First-principles data

Formula	Space group	Case	Method	Result	experiment
B20 ruthenium monosilicide	-	-3% uniaxial strain parallel to [111]	GGA-PBE	unit-cell parameter a 4.710 Å; crystallographic density D_x 8.216 g cm⁻³; mean nearest-neighbor separation 2.385 Å; minimum first-shell distance around Ru 2.348 Å; longest center-to-vertex distance in the Ru coordination polyhedron 2.910 Å; mean transverse strain ε_trans 0.722 %	unstrained RuSi (FeSi type, P213): a = 4.703 Å, density = 8.25 g/cm³
InGaAlSb3	P3m1	+2.25% uniaxial strain along [1-100]	GGA-PBEsol	unit-cell parameter a 4.493 Å; unit-cell parameter c 10.82 Å; crystallographic density D_x 5.139 g cm⁻³; mean nearest-neighbor separation 2.685 Å; minimum first-shell distance around Sb 2.659 Å; longest center-to-vertex distance in the Sb coordination polyhedron 2.812 Å	-
infinite-layer CaCuO2	-	-	GGA-PBEsol	unit-cell parameter a 3.824 Å; unit-cell parameter c 3.153 Å; crystallographic density D_x 4.883 g cm⁻³; mean nearest-neighbor separation 2.054 Å	a = 3.85, c = 3.16 Å (tetragonal)
Ca2Fe3O5	C2/m	-	PBE+U	unit-cell parameter a 5.126 Å; b lattice parameter 19.23 Å; unit-cell parameter c 3.199 Å; lattice angle β of the conventional cell 128.2 deg	-
In2AlSb2As	P3m1	ε_biax = -1.2% in the (0001) plane	GGA-PBEsol	unit-cell parameter a 4.365 Å; unit-cell parameter c 10.86 Å; crystallographic density D_x 5.329 g cm⁻³; mean nearest-neighbor separation 2.621 Å; minimum first-shell distance around Sb 2.666 Å; longest center-to-vertex distance in the Sb coordination polyhedron 2.804 Å	-
KNiSi2O6	C2/c	-	PBE+U	unit-cell parameter a 10.11 Å; b lattice parameter 9.193 Å; unit-cell parameter c 5.342 Å; lattice angle β of the conventional cell 105.0 deg	-
BaFe2P2I2	Immm	+0.5% uniaxial strain parallel to [100]	GGA-PBEsol	unit-cell parameter a 5.116 Å; b lattice parameter 7.070 Å; unit-cell parameter c 9.986 Å; crystallographic density D_x 5.193 g cm⁻³; mean nearest-neighbor separation 2.386 Å; minimum first-shell distance around P 2.091 Å	-
Pt4S3Se5	P3m1	-1.6% biaxial strain in the (0001) plane	PBE+D3(BJ)	unit-cell parameter a 3.641 Å; unit-cell parameter c 19.43 Å; crystallographic density D_x 9.463 g cm⁻³; mean nearest-neighbor separation 2.457 Å; minimum first-shell distance around S 2.419 Å; longest center-to-vertex distance in the S coordination polyhedron 2.420 Å	-
InGa5N6	P3m1	+3% biaxial strain in the (0001) plane	r²SCAN	unit-cell parameter a 3.341 Å; unit-cell parameter c 15.69 Å; crystallographic density D_x 5.993 g cm⁻³; mean nearest-neighbor separation 1.971 Å; minimum first-shell distance around In 2.095 Å; longest center-to-vertex distance in the In coordination polyhedron 2.191 Å	-
GaAl3O6	R3	-	GGA-PBEsol	unit-cell parameter a 4.832 Å; unit-cell parameter c 13.12 Å; crystallographic density D_x 4.631 g cm⁻³; mean nearest-neighbor separation 1.873 Å; minimum first-shell distance around O 1.867 Å; longest center-to-vertex distance in the O coordination polyhedron 2.094 Å	-
Sc4InN5	R-3m	-1% biaxial strain in the (0001) plane	LDA	unit-cell parameter a 3.141 Å; unit-cell parameter c 38.72 Å; crystallographic density D_x 5.491 g cm⁻³; mean nearest-neighbor separation 2.215 Å; minimum first-shell distance around N 2.195 Å; longest center-to-vertex distance in the N coordination polyhedron 2.273 Å	-
Sn3Ge4Se4Te3	R3m	+2.4% biaxial strain in the (0001) plane	GGA-PBEsol	unit-cell parameter a 4.242 Å; unit-cell parameter c 70.42 Å; crystallographic density D_x 6.106 g cm⁻³; mean nearest-neighbor separation 2.882 Å; minimum first-shell distance around Ge 2.776 Å; longest center-to-vertex distance in the Ge coordination polyhedron 3.060 Å	-
PbSi5C5Sn	P3m1	1 GPa	rev-vdW-DF2	unit-cell parameter a 3.116 Å; unit-cell parameter c 19.29 Å; crystallographic density D_x 5.389 g cm⁻³; mean nearest-neighbor separation 2.004 Å; minimum first-shell distance around Pb 2.796 Å; longest center-to-vertex distance in the Pb coordination polyhedron 3.116 Å	-
Cd7S5Se2	R3m	+2% uniaxial strain parallel to [1-100]	GGA-PBEsol	unit-cell parameter a 4.227 Å; unit-cell parameter c 71.32 Å; crystallographic density D_x 5.064 g cm⁻³; mean nearest-neighbor separation 2.548 Å; minimum first-shell distance around S 2.523 Å; longest center-to-vertex distance in the S coordination polyhedron 2.551 Å	-
Si7Ge3Sn4	R3m	1.5 GPa	r²SCAN	unit-cell parameter a 4.058 Å; unit-cell parameter c 70.66 Å; crystallographic density D_x 4.397 g cm⁻³; mean nearest-neighbor separation 2.455 Å; minimum first-shell distance around Si 2.349 Å; longest center-to-vertex distance in the Si coordination polyhedron 2.572 Å	-
calcite-type VBO3	R-3c	-1% biaxial strain in the (0001) plane	GGA-PBE	unit-cell parameter a 4.591 Å; unit-cell parameter c 14.82 Å; crystallographic density D_x 4.041 g cm⁻³; mean nearest-neighbor separation 1.512 Å; minimum first-shell distance around B 1.383 Å; longest center-to-vertex distance in the B coordination polyhedron 1.383 Å	unstrained VBO3 (R-3c): a = 4.573, c = 14.32 Å (diffraction)
HfTa2Nb2C5	R-3m	ε_biax = -1.5% in the (0001) plane	GGA-PBE	unit-cell parameter a 3.143 Å; unit-cell parameter c 39.44 Å; crystallographic density D_x 11.61 g cm⁻³; mean nearest-neighbor separation 2.230 Å; minimum first-shell distance around Hf 2.279 Å; longest center-to-vertex distance in the Hf coordination polyhedron 2.279 Å	-
PbSi4C3Ge2	R3m	2 GPa	r²SCAN+rVV10	unit-cell parameter a 3.141 Å; unit-cell parameter c 52.04 Å; crystallographic density D_x 5.612 g cm⁻³; mean nearest-neighbor separation 2.083 Å; minimum first-shell distance around Pb 2.387 Å; longest center-to-vertex distance in the Pb coordination polyhedron 2.387 Å	-
HZO	Pc	-	GGA-PBEsol	unit-cell parameter a 5.048 Å; b lattice parameter 5.026 Å; unit-cell parameter c 5.231 Å; crystallographic density D_x 8.351 g cm⁻³; mean nearest-neighbor separation 2.060 Å; lattice angle β of the conventional cell 90.19 deg	-
fcc iridium	-	3 GPa	GGA-PBE	unit-cell parameter a 3.863 Å; crystallographic density D_x 22.16 g cm⁻³; mean nearest-neighbor separation 2.731 Å; minimum first-shell distance around Ir 2.731 Å; longest center-to-vertex distance in the Ir coordination polyhedron 2.731 Å; ΔV/V -0.838 %	Ir (Fm-3m) at ambient pressure: a = 3.83 Å, density = 22.5 g/cm³ (given as specific gravity)
HfZr2TiO8	C222	+1.6% uniaxial strain parallel to [001]	GGA-PBEsol	unit-cell parameter a 5.512 Å; b lattice parameter 10.34 Å; unit-cell parameter c 5.654 Å; crystallographic density D_x 5.533 g cm⁻³; mean nearest-neighbor separation 2.008 Å; minimum first-shell distance around Zr 2.036 Å	-
SiGeC14	Imm2	ε_biax = +1.5% in the (100) plane	GGA-PBE	unit-cell parameter a 5.356 Å; b lattice parameter 5.539 Å; unit-cell parameter c 7.884 Å; crystallographic density D_x 3.817 g cm⁻³; mean nearest-neighbor separation 1.613 Å; minimum first-shell distance around Si 1.766 Å	-
ZnGa2Te4	C2	-	GGA-PBE	unit-cell parameter a 8.568 Å; b lattice parameter 11.99 Å; unit-cell parameter c 6.062 Å; crystallographic density D_x 5.388 g cm⁻³; mean nearest-neighbor separation 2.673 Å	ZnGa2Te4 (defect chalcopyrite (uncertain)): density = 5.67 g/cm³
Hf2TiMoSi4	Pm	ε_biax = -1% in the (001) plane	r²SCAN	unit-cell parameter a 5.024 Å; b lattice parameter 3.678 Å; unit-cell parameter c 6.709 Å; crystallographic density D_x 8.213 g cm⁻³; mean nearest-neighbor separation 2.491 Å; minimum first-shell distance around Mo 2.600 Å	-